First-principles data

We ran PET-OMAD-S (machine-learned potential) on NaAg2SbTe4 [I-42m] and found that its volume per atom is 34 Å³ per atom.

When Li3Ga3VO8 [C2/m] is calculated with PBE+U, the volume per atom is 10 Å³ per atom.

We ran PET-OMAD-S (machine-learned potential) on rhombohedral PbCdTe2 [R-3m, #166] and found that its volume per atom is 30 Å³ per atom.

When Y2InGaO6 [R3] is calculated with LAK, the volume per atom is 13 Å³ per atom.

We ran DFT-LDA on GaAlSb2 [P-4m2] and found that its volume per atom is 28 Å³ per atom.

When hexagonal MoSSe [P-6m2, #187] (P-6m2 ordered phase, 30% dissimilar pairs) is calculated with GFN1-xTB (tight binding) (remark: doubtful: it relaxed to a cell whose proportions differ from the given one's by over 8%), the volume per atom is 19 Å³ per atom.

Measurements on ZrN (Fm-3m) find a volume of 11.99 Å³/atom (diffraction). When rock-salt ZrN [Fm-3m] is calculated with DFT (PBEsol), the volume per atom is 12 Å³ per atom.

When tetragonal MgSnO2 [P4mm, #99] is calculated with PBE+D3(BJ), the volume per atom is 17 Å³ per atom.

In experiments on BiScO3 (C2) at ambient pressure, the volume is 13.73 Å³/atom (diffraction). When tetragonal BiScO3 [P4mm, #99] (5 GPa) is calculated with r2SCAN meta-GGA, the volume per atom is 14 Å³ per atom.

When trigonal ordered In0.5Ga0.5Sb [P3m1, #156] (-3% biaxial strain parallel to (10-10)) is calculated with DFT (PBEsol), the volume per atom is 30 Å³ per atom.

We ran r2SCAN meta-GGA on perovskite RbMnF3 and found that its volume per atom is 15 Å³ per atom.

We ran GFN1-xTB (tight binding) on Al3PAs2 [I-4m2] and found that its volume per atom is 22 Å³ per atom.